Computed values

monoclinic Ga2S3 (space group Cc, No. 9) by PBE => lowest optical phonon at the zone centre (negative if imaginary) 69.65 cm⁻¹
hexagonal La2O2S (space group P-3m1, No. 164), +2.4% equibiaxial strain in (11-20), other strain components zero by optB88-vdW => lowest optical phonon at the zone centre (negative if imaginary) 94.73 cm⁻¹
AgAlSSe (space group R3m) by PET-OMAD-S+D3(BJ) (machine-learned potential) => lowest optical phonon at the zone centre (negative if imaginary) 38.76 cm⁻¹
Ge3N4 (space group P31c, No. 159), (0001) plane strained biaxially by -1.6% by r2SCAN => lowest optical phonon at the zone centre (negative if imaginary) 116.0 cm⁻¹, mean electronic relative permittivity 4.729, long-wavelength refractive index (mean over directions) 2.175, birefringence (extraordinary less ordinary index) 0.024 [experiment: unstrained Ge3N4 (Fd-3m): refractive index = 2.4 (Brillouin scattering combined with laser ultrasonics)]
NaCuSe (space group P4/nmm, No. 129), -1% strain applied along the [110] axis by CHGNet 0.3.0 (machine-learned potential) => lowest optical phonon at the zone centre (negative if imaginary) 35.23 cm⁻¹
LiI (space group I4/mmm, No. 139) by rev-vdW-DF2 => lowest optical phonon at the zone centre (negative if imaginary) 44.17 cm⁻¹
AuB3P3 (space group Pm, No. 6) by PET-OMAD-S (machine-learned potential) => lowest optical phonon at the zone centre (negative if imaginary) -127.2 cm⁻¹
fluorite-type CoSi2 (space group Fm-3m), +2.4% biaxial strain in the (001) plane, other dimensions held by r2SCAN => lowest optical phonon at the zone centre (negative if imaginary) 299.1 cm⁻¹
InAl2P2N (space group P3m1) by r2SCAN+D3(BJ)-ATM => lowest optical phonon at the zone centre (negative if imaginary) 65.38 cm⁻¹
wurtzite InN (space group P63mc, No. 186), (10-10) plane strained biaxially by -1% by PET-OMat-S (machine-learned potential) => lowest optical phonon at the zone centre (negative if imaginary) 88.51 cm⁻¹
NaCrSe2 (space group R-3m) by LDA => lowest optical phonon at the zone centre (negative if imaginary) 137.3 cm⁻¹
W2TaGeSi5 (space group Cm, No. 8) by MACE-MPA-0 (machine-learned potential) => lowest optical phonon at the zone centre (negative if imaginary) 112.4 cm⁻¹